Calculated properties

r²SCAN gives HfWN2 [P-6m2] a volume of 10.9 Å³/atom.
GFN1-xTB (tight binding) predicts that rutile O$_{2}$Ti has a volume of 9.3 Å³/atom. Measurements on it find a volume of 10.40 Å³/atom (diffraction).
HSE gives hexagonal AsBaLi [P-6m2, no. 187] (+1.2% biaxial strain in the (0001) plane) a calculated smallest direct gap of 1.222 eV.
r²SCAN gives an atomically thin sheet of SSeZr (remark: without LO-TO splitting) a highest zone-center phonon frequency of 323 cm-1.
PET-OMat-S (machine-learned potential) predicts that rhombohedral AlGaO$_{3}$ [R-3, no. 148] (-3% biaxial strain in the (0001) plane) has a volume of 9.0 Å³/atom.
GGA-PBE predicts that tetragonal ordered Ge$_{0.5}$Sn$_{0.5}$O$_{2}$ [P-42$_{1}$m, no. 113] (remark: doubtful: the gap is so narrow that the bands may be inverted) has a hole mass (harmonic mean over directions) of 1.593 m_e.
DFT-LDA gives orthorhombic CoIrNiTa [Pmmm, no. 47] a net magnetic moment of 0.09 μB/atom.
GGA-PBE predicts that hexagonal AsClMn$_{2}$ [P-6m2, no. 187] has a volume of 19.3 Å³/atom.
PET-OMAD-S (machine-learned potential) predicts that hexagonal MgO$_{3}$Zn$_{2}$ [P6$_{3}$mc, no. 186] (+0.8% uniaxial strain along [1-100]) has a volume of 11.9 Å³/atom.
SCAN predicts that PtNi3SiGe3 [Pm] (remark: doubtful: it includes the strain energy of another functional's geometry) has a formation energy of -0.48 eV/atom.
rigid-ion Morse (force field) gives monoclinic Ba$_{2}$O$_{9}$SrTi$_{3}$ [Pm, no. 6] (-1.2% biaxial strain in the (001) plane) (remark: doubtful) a volume of 12.4 Å³/atom.
r²SCAN predicts that monoclinic ordered Ta$_{0.4}$Nb$_{0.6}$P [C2/m, no. 12] has a density of states within about 0.2 eV of the Fermi level of 0.614 states/eV per atom.
GGA-PBE predicts that tetragonal ordered Hf$_{0.5}$Zr$_{0.5}$O$_{2}$ [P4/mmm, no. 123] (remark: doubtful) has a hole mass (harmonic mean over directions) of 0.718 m_e.
rev-vdW-DF2 predicts that PtSeTe [P3m1] (-3.6% biaxial strain in the (10-10) plane, other dimensions held) (remark: doubtful) has an energy relative to the unstrained cell of 32.46 meV/atom.
GGA-PBEsol predicts that cubic AgNi$_{2}$Sn [Fm-3m, no. 225] (-1.5% uniaxial strain along [111]) has a lattice constant a of 6.075 Å, a density of 10.20 g/cm³, a mean distance to the nearest neighbour of 2.593 Å, a shortest distance from Sn to its first shell of neighbours of 2.589 Å, a longest distance from Sn to its first shell of neighbours of 2.644 Å and a mean transverse strain of 0.420 %.
AM05 predicts that orthorhombic ordered Cd$_{0.75}$Zn$_{0.25}$Se [Cmmm, no. 65] has a calculated band gap of 0.00 eV.